Q: What does PBE give for a (001)-oriented surface of orthorhombic silver(I) sulfate (space group Fddd) (9.2 Å film)?
A: The calculated energy band gap is 1.48 eV.
In experiments on bulk Ag2SO4 (orthorhombic, Fddd), the band gap is 3.86 eV (powder, 300 K, UV-vis-NIR diffuse reflectance).

Q: What does optB88-vdW give for a (0001)-oriented surface of ilmenite LN (4.7 Å film)?
A: The calculated energy band gap is 3.98 eV.
Measurements on LiNbO3 (R3c) find an optical gap of 3.9 eV (single crystal, 298 K, approximate, absorption edge near 320 nm, undoped, unreduced).

Task: estimate the LDA result for a sheet of InGaSe2 (indium gallium selenide) (space group R3m) (3 layers).
Answer: calculated energy band gap 0.55 eV

Q: What does HSE06@PBE give for tetragonal caesium perrhenate (space group I4_1/amd)?
A: The calculated energy band gap is 5.94 eV.